Simulation summary

1. Al₃PAs₂ (#186): PET-OMat-S+D3(BJ) (machine-learned potential) lowest optical phonon at the zone centre (negative if imaginary) 45.55 cm⁻¹
2. NbTiO₄ (#65): GGA-PBE density 4.997 g/cm³, mean distance to the nearest neighbour 2.003 Å, lattice constant a 6.683 Å, lattice constant b 6.825 Å, lattice constant c 2.984 Å, shortest distance from Nb to another atom 2.029 Å
3. SnS, sheet: HSE06@PBE ionization energy 4.6 eV
4. o-MnLiO₂, +1.5% biaxial strain in the (010) plane, other dimensions held: r²SCAN largest spin moment on one atom 3.623 μB, energy relative to the unstrained cell 4.102 meV/atom, mean in-plane stress, positive in tension 5.155 GPa; vs lab value: MnLiO2 (Pmmn): ordered moment = 3.69 μB (for Mn, at 11 K, by neutron diffraction, on a powder)